Simulation summary

compound; symmetry; system; theory; result; observed
TbSnAs; P-6m2; -; PBEsol; net moment 1.9 μB per atom; -
Au3Zn; Pm-3m; -; PBEsol; volume 16 Å³ per atom; Au3Zn (Cmce): volume = 16.26 Å³/atom (diffraction)
InSSbTe₂; R3m, #160; lattice fixed to that of BiSbSTe₂; PBE+D3(BJ); calculated band gap 0.2 eV; -
AlB₂Cr₂ MAB phase; -; (100)-plane biaxial strain: +0.5%; PBEsol; "density of states within about 0.2 eV of the Fermi level 0.484 states/eV per atom; energy relative to the unstrained cell 0.732 meV/atom; mean in-plane stress, positive in tension 2.593 GPa"; -
Cd₂MgS₄Zn; P3m1, #156; -; PBEsol; elastic Debye temperature 259.1 K; -
zinc-blende SZn; -; (001)-plane biaxial strain: +1%; GLLB-SC; calculated smallest direct gap 3.627 eV; unstrained SZn (F-43m): band gap = 3.7 eV (295 K, optical transmission)
anti-CdI2-type OTi₂; -; (0001)-plane biaxial strain: -3%; PBE; lowest optical phonon at the zone centre (negative if imaginary) 164.8 cm⁻¹; -
S₄SnTi; P4̄m2, #115; -; PET-OMat-S (machine-learned potential); lowest optical phonon at the zone centre (negative if imaginary) 53.03 cm⁻¹; -